Computed values

| crystal | symmetry | system | theory | formation energy [eV/atom] | experimental value |
|---|---|---|---|---|---|
| La2ScAlO6 | R-3 | - | HSE | -3.54 | - |
| KIrIn₂ | Cmcm, no. 63 | - | r²SCAN | -0.14 | - |
| ZrVSe₄ | P2/m, no. 10 | - | r²SCAN | -1.15 | - |
| KPb₂BiO₆ | C2/m, no. 12 | - | r2SCAN+rVV10 | -1.15 | - |
| Rb₂AgCuCl₆ | Fm3̄m, no. 225 | - | r2SCAN+rVV10 | -1.41 | - |
| Li₂ZnSiS₄ | Pmn2₁, no. 31 | - | r2SCAN+rVV10 | -1.16 | - |
| ScNiIn₂ | Cmcm, no. 63 | - | r²SCAN | -0.45 | - |
| MnF₃ | C2/m, no. 12 | - | r2SCAN+U | -2.77 | MnF3 (C2/c): formation enthalpy = -261 kcal/mol (298.15 K) |
| MnTiO₄ | I4₁md, no. 109 | - | GGA-PBE | -2.32 | - |
| BeH₂ | P3₂21, no. 154 | - | HSE | -0.06 | BeH2 (phase not stated): formation enthalpy = -19 kJ/mol (298 K) |
| LuAgCu₄S₄ | P2/c, no. 13 | - | HSE | -0.73 | - |
| Na₂PdSn₂ | I4₁/a, no. 88 | - | r²SCAN | -0.29 | - |
| Bi₂Cd₆O₉ | P2, no. 3 | - | r²SCAN | -1.19 | - |
| YCuOSe | P4mm | - | r2SCAN+rVV10 | -2.19 | - |
| ramsdellite TiO2 | Pnma | - | r2SCANh | -3.31 | TiO2 (phase not stated): formation enthalpy = -944.7 kJ/mol (298 K) |
| BaZnS2 | Pnma | - | r2SCAN+rVV10 | -1.70 | - |
| Co₂As₂O₇ | Amm2, no. 38 | - | r2SCAN+U | -1.31 | - |
| ordered BaMnSb₀.₅As₁.₅ | Imm2, no. 44 | - | r²SCAN | -0.96 | - |
| Y₂MgSe₄ | Fd3̄m, no. 227 | - | GGA-PBE | -1.72 | - |
| Ba₂Mg₁₄Ru₃ | R3̄m, no. 166 | - | r²SCAN | -0.03 | - |
| LaFeSi2 | Cmcm | - | r²SCAN | -0.58 | - |
| GdAuSi | P6₃/mmc, no. 194 | - | GGA-PBE | -0.83 | - |
| MnP | P2₁3, no. 198 | non-spin-polarized | GGA-PBE | -0.52 | MnP (Pnma): formation enthalpy = -96.3 kJ/mol (powder) |
| Li2BaMg2Si2 | R-3m | - | r²SCAN | -0.37 | - |